PET-OMat-S (machine-learned potential) predicts that BaMg3Ag2 (P6/mmm, No. 191) has a bulk modulus K of 36 GPa.
MACE-MPA-0 (machine-learned potential) predicts that LaNb2Si2C (P4/mmm, No. 123) has a bulk modulus K of 150 GPa.
PET-OMAD-S (machine-learned potential) gives Hf2Nb2C2SeS (P3m1, No. 156) (SL with (m, n) = (2, 2)) a bulk modulus K of 176 GPa.
PET-MAD-S 1.6 (machine-learned potential) predicts that Zr2SiGe (Pmc21, No. 26) (SL with (m, n) = (1, 1)) has a bulk modulus K of 122 GPa.
PBEsol predicts that WZ indium monoarsenide has a bulk modulus K of 55 GPa. Measurements on InAs (F-43m) find a bulk modulus of 58 GPa.
r2SCAN predicts that CsRbCaMgSb2 (Pm, No. 6) (SL with (m, n) = (2, 2)) has a bulk modulus K of 20 GPa.
r2SCAN gives BaSrPb4 (P2/m, No. 10) (SL with (m, n) = (1, 1)) a bulk modulus K of 33 GPa.
MACE-MPA-0 (machine-learned potential) predicts that LaZrCo2SiGe (P2/c, No. 13) (SL with (m, n) = (2, 2)) has a bulk modulus K of 110 GPa.
CHGNet 0.3.0 (machine-learned potential) gives Sn2MoWO8 (Imm2) (1 + 1 superlattice) a bulk modulus K of 147 GPa.
EAM (force field) gives Fe2Pt3Ni (P4/mmm, No. 123) a bulk modulus K of 213 GPa.
PET-OMat-S (machine-learned potential) predicts that Ni4In3Sn3 (P2/m, No. 10) (SL with (m, n) = (1, 1)) has a bulk modulus K of 91 GPa.
vdW-DF-cx predicts that wurtzite gallium mononitride has a bulk modulus K of 185 GPa. In the lab, it shows a bulk modulus of 210 GPa (wurtzite, Brillouin scattering).